Calculated properties

With GGA-PBEsol, we obtain for TeCl4 in C2/c a computed band gap of 3.06 eV. With r²SCAN, we obtain for AuTeI in P21/c a cohesive energy of 2.47 eV per atom. With r²SCAN+D3, we obtain for YTe3 in Cmcm a formation energy of -1.09 eV/atom. With PET-OMat (a learned potential that was trained on PBE), at its own relaxed structure and not DFT's, we obtain for B2 RuAl a formation energy of -0.63 eV/atom. In the lab, it shows a formation enthalpy of -124 kJ/mol (give or take 0.017, by direct synthesis calorimetry). Calculations on CrB in Cmcm with optB88-vdW yield a spin moment of Cr of 0.00 μB. With HSE06+D3, we obtain for β-MgMoO4 (remark: D3 may have made this false) a formation energy of -2.31 eV/atom. Experimentally, it has a formation enthalpy of -1400.1 kJ/mol (298 K). With r²SCAN0, we obtain for perovskite KZnF3 in Pm-3m a formation energy of -2.94 eV/atom. With revTPSS, we obtain for thiospinel ZnCr2S4 (remark: in its own antiferromagnetic order) a magnetic moment of 0.00 μB/atom. When ZnCr2S4 (Fd-3m) is measured, the saturation moment per atom is 0.8571 μB (single crystal, in a saturating field, 1.5 K, pulsed-field magnetisation). With GGA-PBE, we obtain for K2ReH9 in P-62m a formation energy of -0.27 eV/atom. With G0W0 from PBE, we obtain for corundum-type Mg4Ta2O9 in P-3c1 (at the r2SCAN geometry) a computed band gap of 6.67 eV. Calculations on rhombohedral Sb2Te3 in R-3m with MS2 yield an elastic constant C33 of 1.8 GPa, an elastic constant C44 of 12.3 GPa and an elastic constant C66 of 24.5 GPa. With RPBE, we obtain for ReB4 in P63/mmc an isotropic shear modulus of 217 GPa, an isotropic Young's modulus of 524 GPa, an isotropic Poisson's ratio of 0.209, an elastic constant C11 of 550 GPa, an elastic constant C12 of 119 GPa and an elastic constant C13 of 117 GPa. Calculations on Ni3S2 in R32 with optB88-vdW yield a magnetic moment of 0.00 μB/atom. Calculations on kamiokite (Fe2Mo3O8) with HSEsol yield a volume of 10.8 Å³/atom. As measured, Fe2Mo3O8 (P63mc) has a volume of 11.20 Å³/atom (diffraction). With r²SCAN0, we obtain for RuGa2 in Fddd a computed band gap of 1.34 eV. Experimentally, RuGa2 (Fddd) has an optical gap of 0.85 eV (300 K, direct). With LAK, we obtain for thenardite-type Cd2SiO4 a formation energy of -2.15 eV/atom.